Calculated properties

- cyanospinel potassium tetracyanocadmate: r2SCAN+D4 bulk modulus B 18 GPa
- iodine chloride in P21/c, No. 14: MACE-MPA-0 (a learned potential that was trained on PBE), at its own relaxed structure and not DFT's cell volume per atom 44 Å^3/atom; vs measured: volume = 35.72 Å³/atom (diffraction)
- Zn2MoO7Se in P21, No. 4, with r2SCAN cell and atomic positions: G₀W₀@r2SCAN, plus r2SCAN's shift by spin-orbit coupling calculated band gap 6.2 eV
- tungsten(VI) oxytetrachloride in I4, No. 79: HSE06+D3 (remark: D3 may have made this false) calculated band gap 3.0 eV
- fluorite-type praseodymium dihydride: HSE06 hybrid DFT unit cell dimension a 5.547 Å; vs measured: a = 5.517 Å (fcc)
- defect chalcopyrite HgGa2S4 in I-4: BLYP unit cell dimension a 5.791 Å, c lattice constant 10.627 Å; vs measured: a = 5.507, c = 10.23 Å (tetragonal)
- spinel zinc chromite: optB86b-vdW isotropic modulus of rigidity 62.3 GPa, polycrystalline Young's modulus E 168 GPa, orientation-averaged Poisson's ratio 0.351, C11 256 GPa, C12 153 GPa, C13 153 GPa
- C-type lutetia: revPBE+D3 cell volume per atom 14 Å^3/atom; vs measured: volume = 14.04 Å³/atom (diffraction)
- Zn2In2S5 in R3m: r2SCANh E_form -0.8 eV per atom
- silver(I) tungstate in Pnn2, No. 34: DFT-LDA cell volume per atom 12 Å^3/atom
- rock-salt gadolinium arsenide: rVV10 unit cell dimension a 5.927 Å; vs measured: a = 5.854 Å (diffraction)
- orthorhombic Sb2Se3 in Pnma: BLYP (remark: it relaxed far from the starting structure; of the electrons alone, at long wavelengths) index of refraction 2.75, optical birefringence 1.75; vs measured: refractive index = 4.939 (at 800 nm, crystalline state, ellipsometry)
- CeNaP2Se6 in P21/c, No. 14: rVV10 cell volume per atom 26 Å^3/atom; vs measured: volume = 25.52 Å³/atom (293 K, diffraction)
- CsLu7Se11 in Cmce: LAK E_form -2.0 eV per atom
- Na2MoO4 in Fd-3m: r2SCAN+D3 E_form -2.3 eV per atom; vs measured: formation enthalpy = -364 kcal/mol, or -2.25 eV/atom (298 K)
- K2NiF4-type strontium orthotitanate: B3LYP optical permittivity ε_opt 4.24; vs measured: electronic permittivity = 4.5 (powder, infrared reflectivity fit)
- cadmium silicon phosphide in I-42d, No. 122: r2SCAN meta-GGA (remark: without LO-TO splitting) highest-frequency Γ mode without LO–TO splitting 478 cm-1
- MnCuO2 in C2/m, No. 12, at the r2SCAN+U geometry: HISS calculated direct gap Eg^dir 3.00 eV
- CuInTe2 in I-42d: B3LYP bulk modulus B 39 GPa; vs measured: bulk modulus = 36 GPa (chalcopyrite)
- GaY in Cmcm, No. 63: PBE0 E_form -0.8 eV per atom; vs measured: formation enthalpy = -140 kJ/mol (powder, high-temperature direct synthesis calorimetry)
- LiGaO2 in Pna21, on the r2SCAN structure: G₀W₀@r2SCAN calculated band gap 6.2 eV; vs measured: band gap = 5.6 eV (orthorhombic)
- strontianite (strontium carbonate) in Pnma, No. 62, with r2SCAN cell and atomic positions: AFQMC, under hydrostatic pressure (remark: in a supercell of 20 atoms, carried to the infinite crystal by the RPA) bulk modulus B 60 GPa; vs measured: bulk modulus = 59 GPa (strontianite (aragonite type), single crystal, 298 K, adiabatic, from single-crystal stiffnesses, Brillouin spectroscopy)
- double perovskite barium magnesium tungstate in Fm-3m, No. 225: rVV10 (remark: without LO-TO splitting) highest-frequency Γ mode without LO–TO splitting 773 cm-1; vs measured: highest zone-centre phonon = 812 cm⁻¹ (powder, Raman)
- D022 titanium trialuminide: LAK cell volume per atom 16 Å^3/atom
- rock-salt quicklime: PET-MAD (a learned potential that was trained on r2SCAN), at its own relaxed structure and not DFT's E_form -3.2 eV per atom; vs measured: formation enthalpy = -151.7 kcal/mol (rock salt)
- kesterite CZGS in I-4, No. 82: HSE06+D3 cell volume per atom 18 Å^3/atom
- OsCa3LiO6 in R-3c, No. 167: RPBE unit cell dimension a 9.462 Å, c lattice constant 10.959 Å; vs measured: a = 9.274, c = 10.78 Å (290 K, diffraction)
- rock-salt LaS in Fm-3m: rev-vdW-DF2 isotropic modulus of rigidity 41.3 GPa, polycrystalline Young's modulus E 107 GPa, orientation-averaged Poisson's ratio 0.292, C11 211 GPa, C12 23.0 GPa, C13 23.0 GPa
- orthorhombic perovskite terbium orthoferrite: r2SCAN, with HSE06's ε∞ total (electronic + ionic) dielectric constant 28; vs measured: static permittivity = 21.7 (orthorhombic perovskite, single crystal, along c, 300 K, infrared reflectivity fit)
- B2 RhY: BEEF-vdW E_form -0.9 eV per atom; vs measured: formation enthalpy = -152.2 kJ/mol (powder, direct synthesis calorimetry at 1473 K)
- V3BiPb3O12 in Cc, No. 9: B3LYP unit cell dimension a 11.048 Å, unit cell dimension b 15.637 Å, c lattice constant 9.548 Å, unit-cell angle β 125.33 degrees
- Zn3As2 in P42/nmc: MS2 calculated band gap 0.0 eV; vs measured: Zn3As2 (I41/acd): band gap = 1.0 eV